First-principles data

Ge2Te5 (C2/m) / SevenNet-l3i5 (machine-learned potential) / volume per atom 31.9 A^3/atom
Ru3Al4 (R-3m) / SevenNet-l3i5 (machine-learned potential) / volume per atom 15.2 A^3/atom
GaAlBi2 (Aem2) / MACE-MPA-0 (machine-learned potential) / volume per atom 32.8 A^3/atom
MgTiO3 (P4mm) / SevenNet-0 (machine-learned potential) / volume per atom 13.0 A^3/atom [measured: MgTiO3 (R-3): volume = 10.26 Å³/atom (diffraction)]